Simulation summary

formula  symmetry  system  observed  theory  result
L12 Cu3Al  -  -  Cu3Al (bcc, Im-3m): Young's modulus 81.4 GPa (polycrystal, 873 K)  PET-OMAD-S (machine-learned potential)  polycrystalline shear modulus in the Voigt-Reuss-Hill approximation 51.25 GPa; modulus of elasticity (Hill average) 136.7 GPa; highest zone-center phonon frequency of the computed cell 288.7 cm^-1; mixing energy relative to Cu and Al in the Fm-3m structure -188.8 meV per atom; Voigt-Reuss-Hill Poisson ratio ν_VRH 0.333
NiSn2  P-3m1  -  -  MACE-MPA-0 (machine-learned potential)  polycrystalline shear modulus in the Voigt-Reuss-Hill approximation 8.80 GPa; modulus of elasticity (Hill average) 25.31 GPa; single-crystal elastic constant C11 73.04 GPa; single-crystal elastic constant C12 60.10 GPa; single-crystal elastic constant C13 61.45 GPa; single-crystal elastic constant C33 111.3 GPa
chalcopyrite GaAgSe2  -  -  C11 80.1 GPa (inelastic neutron scattering), C12 51.6 GPa (inelastic neutron scattering), C13 52.6 GPa (inelastic neutron scattering), C33 70.7 GPa (inelastic neutron scattering)  PET-OMAD-S (machine-learned potential)  polycrystalline shear modulus in the Voigt-Reuss-Hill approximation 15.11 GPa; modulus of elasticity (Hill average) 41.64 GPa; single-crystal elastic constant C11 73.34 GPa; single-crystal elastic constant C12 52.81 GPa; single-crystal elastic constant C13 48.84 GPa; single-crystal elastic constant C33 65.51 GPa
ZnSe  -  ε_[001] = -1.6%, uniaxial  unstrained ZnSe (F-43m): shear modulus 29.1 GPa, Young's modulus 70.3 GPa, Poisson's ratio 0.29, longitudinal speed of sound 4.37 km/s  DFT (PBEsol)  polycrystalline shear modulus in the Voigt-Reuss-Hill approximation 28.66 GPa; modulus of elasticity (Hill average) 75.25 GPa; strain energy per atom 0.990 meV per atom; Voigt-Reuss-Hill Poisson ratio ν_VRH 0.313; polycrystalline longitudinal sound velocity 4.415 km s⁻¹
ordered In0.5Al0.5Sb  P3m1, no. 156  -  -  DFT (PBEsol)  polycrystalline shear modulus in the Voigt-Reuss-Hill approximation 23.96 GPa; modulus of elasticity (Hill average) 61.59 GPa; single-crystal elastic constant C11 83.05 GPa; single-crystal elastic constant C12 33.45 GPa; single-crystal elastic constant C13 25.14 GPa
alpha-InCuSe2  -  -  shear modulus 21.81 GPa (polycrystal, 295 K, from pulse-echo speeds of sound), Young's modulus 68.8 GPa (chalcopyrite, ultrasound)  PET-OMAD-S (machine-learned potential)  polycrystalline shear modulus in the Voigt-Reuss-Hill approximation 19.99 GPa; modulus of elasticity (Hill average) 53.98 GPa; single-crystal elastic constant C11 74.32 GPa; single-crystal elastic constant C12 51.98 GPa; single-crystal elastic constant C13 53.19 GPa; single-crystal elastic constant C33 76.36 GPa
CaCN2  R-3m, no. 166  -  -  DFT (PBEsol)  polycrystalline shear modulus in the Voigt-Reuss-Hill approximation 19.29 GPa; modulus of elasticity (Hill average) 53.31 GPa; single-crystal elastic constant C11 103.7 GPa; single-crystal elastic constant C12 38.32 GPa; single-crystal elastic constant C13 56.82 GPa
AlBNP  R3m, no. 160  -  -  PBE+D3(BJ)  polycrystalline shear modulus in the Voigt-Reuss-Hill approximation 120.5 GPa; modulus of elasticity (Hill average) 293.1 GPa; single-crystal elastic constant C11 380.5 GPa; single-crystal elastic constant C12 77.52 GPa; single-crystal elastic constant C13 56.86 GPa
AlWB  Cmcm, no. 63  -  -  PET-OMAD-S (machine-learned potential)  polycrystalline shear modulus in the Voigt-Reuss-Hill approximation 148.8 GPa; modulus of elasticity (Hill average) 364.7 GPa; Voigt-Reuss-Hill Poisson ratio ν_VRH 0.225; polycrystalline longitudinal sound velocity 6.272 km s⁻¹; polycrystalline transverse sound velocity 3.735 km s⁻¹; Debye temperature from elastic constants 545.4 K
ZnCaSbF  P4/nmm, no. 129  -  -  PET-OMAD-S (machine-learned potential)  polycrystalline shear modulus in the Voigt-Reuss-Hill approximation 22.48 GPa; modulus of elasticity (Hill average) 58.79 GPa; single-crystal elastic constant C11 108.0 GPa; single-crystal elastic constant C12 35.01 GPa; single-crystal elastic constant C13 32.38 GPa; single-crystal elastic constant C33 61.01 GPa
ordered Nb0.5Ta0.5Mo  Fm-3m, no. 225  -  -  PET-OMAD-S (machine-learned potential)  polycrystalline shear modulus in the Voigt-Reuss-Hill approximation 53.96 GPa; modulus of elasticity (Hill average) 149.0 GPa; single-crystal elastic constant C11 317.7 GPa; single-crystal elastic constant C12 152.8 GPa; single-crystal elastic constant C44 40.36 GPa; Voigt-Reuss-Hill Poisson ratio ν_VRH 0.381
AlCuTi  I4mm, no. 107  -  -  PET-OMat-S (machine-learned potential)  polycrystalline shear modulus in the Voigt-Reuss-Hill approximation 60.35 GPa; modulus of elasticity (Hill average) 155.5 GPa; single-crystal elastic constant C11 168.0 GPa; single-crystal elastic constant C12 92.21 GPa; single-crystal elastic constant C13 105.4 GPa; single-crystal elastic constant C33 162.1 GPa
GaSb  -  +1% biaxial strain parallel to (110)  unstrained GaSb (F-43m): longitudinal speed of sound 4.26 km/s (298 K); unstrained GaSb (cubic, F-43m): Young's modulus 76 GPa (298 K); unstrained GaSb (sphalerite, F-43m): Poisson's ratio 0.3; unstrained GaSb (zincblende, F-43m): shear modulus 35.4 GPa (isotropic polycrystal average)  DFT (PBEsol)  polycrystalline shear modulus in the Voigt-Reuss-Hill approximation 30.20 GPa; modulus of elasticity (Hill average) 75.02 GPa; strain energy per atom 1.638 meV per atom; average in-plane stress (tensile positive) 1.051 GPa; Voigt-Reuss-Hill Poisson ratio ν_VRH 0.242; polycrystalline longitudinal sound velocity 4.018 km s⁻¹
AuScGe  F-43m, no. 216  -  -  PET-OMAD-S (machine-learned potential)  polycrystalline shear modulus in the Voigt-Reuss-Hill approximation 38.99 GPa; modulus of elasticity (Hill average) 104.5 GPa; single-crystal elastic constant C11 138.7 GPa; single-crystal elastic constant C12 94.16 GPa; single-crystal elastic constant C44 56.71 GPa; Voigt-Reuss-Hill Poisson ratio ν_VRH 0.340
TaHfSi  Ima2, no. 46  -  -  MACE-MPA-0 (machine-learned potential)  polycrystalline shear modulus in the Voigt-Reuss-Hill approximation 93.33 GPa; modulus of elasticity (Hill average) 240.3 GPa; Voigt-Reuss-Hill Poisson ratio ν_VRH 0.288; polycrystalline longitudinal sound velocity 5.033 km s⁻¹; polycrystalline transverse sound velocity 2.748 km s⁻¹; Debye temperature from elastic constants 352.4 K
carobbiite (KF)  -  -  shear modulus 16.4 GPa, Young's modulus 41 GPa, C11 64.9 GPa (single crystal, 300 K), C12 15 GPa (rocksalt), C44 12.5 GPa (cubic, single crystal, 298 K)  DFT-LDA  polycrystalline shear modulus in the Voigt-Reuss-Hill approximation 21.21 GPa; modulus of elasticity (Hill average) 54.87 GPa; single-crystal elastic constant C11 97.86 GPa; single-crystal elastic constant C12 17.44 GPa; single-crystal elastic constant C44 13.41 GPa
HfZrMo2N4  P4/mmm  -  -  MACE-MPA-0 (machine-learned potential)  polycrystalline shear modulus in the Voigt-Reuss-Hill approximation 89.12 GPa; modulus of elasticity (Hill average) 241.7 GPa; single-crystal elastic constant C11 411.9 GPa; single-crystal elastic constant C12 288.0 GPa; single-crystal elastic constant C13 151.8 GPa; single-crystal elastic constant C33 508.5 GPa
ordered InAs0.75Sb0.25  P3m1, no. 156  -  -  DFT (PBEsol)  polycrystalline shear modulus in the Voigt-Reuss-Hill approximation 22.86 GPa; modulus of elasticity (Hill average) 59.69 GPa; single-crystal elastic constant C11 82.72 GPa; single-crystal elastic constant C12 39.47 GPa; single-crystal elastic constant C13 28.98 GPa; single-crystal elastic constant C33 100.0 GPa
MgS  F-43m, no. 216  -  -  PET-OMAD-S (machine-learned potential)  polycrystalline shear modulus in the Voigt-Reuss-Hill approximation 17.68 GPa; modulus of elasticity (Hill average) 47.97 GPa; single-crystal elastic constant C11 69.23 GPa; single-crystal elastic constant C12 49.08 GPa; single-crystal elastic constant C44 25.75 GPa; highest zone-center phonon frequency of the computed cell 330.2 cm^-1
PbFCl-type SrFI  -  -  -  PET-OMAD-S (machine-learned potential)  polycrystalline shear modulus in the Voigt-Reuss-Hill approximation 14.25 GPa; modulus of elasticity (Hill average) 35.03 GPa; single-crystal elastic constant C11 64.37 GPa; single-crystal elastic constant C12 10.98 GPa; single-crystal elastic constant C13 12.66 GPa; single-crystal elastic constant C33 20.12 GPa
ordered Sc0.25In0.5Al0.25N  Cmmm, no. 65  -  -  DFT (PBEsol)  polycrystalline shear modulus in the Voigt-Reuss-Hill approximation 117.0 GPa; modulus of elasticity (Hill average) 294.4 GPa; Voigt-Reuss-Hill Poisson ratio ν_VRH 0.258; polycrystalline longitudinal sound velocity 7.380 km s⁻¹; polycrystalline transverse sound velocity 4.214 km s⁻¹
cristobalite-type BPO4  I-4, no. 82  at a pressure of 4 GPa  -  DFT (PBEsol)  polycrystalline shear modulus in the Voigt-Reuss-Hill approximation 62.97 GPa; modulus of elasticity (Hill average) 146.1 GPa; single-crystal elastic constant C11 156.9 GPa; single-crystal elastic constant C12 -25.50 GPa; single-crystal elastic constant C13 62.92 GPa
InAl2AsSb2  I-4m2  -  -  PET-OMAD-S+D3(BJ) (machine-learned potential)  polycrystalline shear modulus in the Voigt-Reuss-Hill approximation 23.19 GPa; modulus of elasticity (Hill average) 61.24 GPa; single-crystal elastic constant C11 94.29 GPa; single-crystal elastic constant C12 29.84 GPa; single-crystal elastic constant C13 46.97 GPa; single-crystal elastic constant C33 76.03 GPa
ordered K0.25Na0.75H  Pm-3m, no. 221  -  -  DFT (PBEsol)  polycrystalline shear modulus in the Voigt-Reuss-Hill approximation 16.40 GPa; modulus of elasticity (Hill average) 39.02 GPa; highest zone-center phonon frequency of the computed cell 908.6 cm^-1; formation energy referenced to the Fm-3m phases of NaH and KH 45.77 meV per atom; Voigt-Reuss-Hill Poisson ratio ν_VRH 0.189; polycrystalline longitudinal sound velocity 5.452 km s⁻¹